SevenNet-0 (machine-learned potential) run on SnSi3O8 (C2) (remark: without LO-TO splitting) finished: highest zone-center phonon frequency = 1144 cm-1
PET-OMat-S (machine-learned potential) run on Mn2PtPd5 (P4/mmm) (remark: without LO-TO splitting) finished: highest zone-center phonon frequency = 208 cm-1
DFT-PBE run on wurtzite zinc monoxide (P63mc) (remark: without LO-TO splitting) finished: highest zone-center phonon frequency = 511 cm-1; vs experiment: highest zone-centre phonon = 552 cm⁻¹ (the silent B1 mode, at 10 K, by inelastic neutron scattering, on a single crystal)
DFT (LDA) run on Li2Be2GeS (P4mm) (remark: doubtful; without LO-TO splitting) finished: highest zone-center phonon frequency = 563 cm-1
DFT-PBEsol run on LaH2F (P6/mmm), -3% strain applied along the [11-20] axis (remark: without LO-TO splitting) finished: highest zone-center phonon frequency = 1180 cm-1
PBE+D3(BJ) run on platinum disulphide (P-3m1) (remark: without LO-TO splitting) finished: highest zone-center phonon frequency = 331 cm-1; vs experiment: PtS2 (P-3m1): highest zone-centre phonon = 343 cm⁻¹ (film, Raman)
MACE-MPA-0 (machine-learned potential) run on Ta4HfNbC2N4 (P3m1) (remark: without LO-TO splitting) finished: highest zone-center phonon frequency = 485 cm-1
MACE-MPA-0 (machine-learned potential) run on SnSeTe, sheet, +2.4% biaxial strain in its plane (remark: without LO-TO splitting) finished: highest zone-center phonon frequency = 186 cm-1